Zr2Nb2C3 (C2/m) by DFT (r2SCAN) => calculated energy band gap 0.00 eV
TaLi4O5 (I4/m) by DFT-PBEsol => calculated energy band gap 0.00 eV
Pd3CaSr2O6 (Fmmm) by hybrid DFT (HSE06) => calculated energy band gap 2.79 eV
SnTi3Ca4Si4O20 (P-1) by hybrid DFT (HSE06) => calculated energy band gap 4.95 eV
baddeleyite (ZrO2) by G0W0 with spin-orbit coupling => calculated energy band gap 5.57 eV; vs experimental value: band gap 5.5 eV
ordered Mg0.5Cd0.25Zn0.25O (I-42m) by DD-RSH-CAM with spin-orbit coupling => calculated energy band gap 4.58 eV
ordered AgAlTe0.5S1.5 (C2) by an optimally tuned hybrid with spin-orbit coupling => calculated energy band gap 3.16 eV
SnZrO4 (Cmmm) by evGW0 => calculated energy band gap 4.59 eV
AcNb4O6 (P4/mmm) by DFT (r2SCAN) => calculated energy band gap 0.00 eV
IrAsTe (P213) by hybrid DFT (HSE06) => calculated energy band gap 1.48 eV
As2Se2S (C2/m) by DD-RSH-CAM with spin-orbit coupling => calculated energy band gap 1.01 eV; vs experimental value: As2Se2S (amorphous): optical gap 1.62 eV (298 K, glass; edge at 15% transmission, 0.178 cm thick (absorption about 8 cm-1), optical transmission)
V2MgO6 (C2/m) by hybrid DFT (HSE06) => calculated energy band gap 4.26 eV
MgCd7Al8Sb8Te8 (P1) by HSEsol => calculated energy band gap 1.88 eV
Ag2C3S3 (P-1) by DFT (r2SCAN) => calculated energy band gap 0.00 eV
SnZr3O8 (Cmmm) by DFT (r2SCAN) => calculated energy band gap 3.31 eV
rutile SnO2 (P42/mnm) by hybrid DFT (HSE06) => calculated energy band gap 2.82 eV; vs experimental value: band gap 3.6 eV (n-type)
MoPd23Sr8O32 (I-4m2) by hybrid DFT (HSE06) => calculated energy band gap 0.00 eV
Al4As3N (P-43m) by DFT (r2SCAN) => calculated energy band gap 0.35 eV
PdZn24Ca7O32 (P1) by B3LYP => calculated energy band gap 2.29 eV
MgSbF5 (P2_1/c) by DD-r2SCANH with spin-orbit coupling => calculated energy band gap 7.79 eV
CdTi53C27N27 (P1) by DFT (r2SCAN) => calculated energy band gap 0.00 eV
Mg6Se5S (C2/m) by G0W0 with spin-orbit coupling => calculated energy band gap 3.54 eV
LiSmW2O8 (P-1) by hybrid DFT (HSE06) (remark: 4f levels left out) => calculated energy band gap 4.97 eV
BiMg2FeO6 (R3) by hybrid DFT (HSE06) => calculated energy band gap 2.67 eV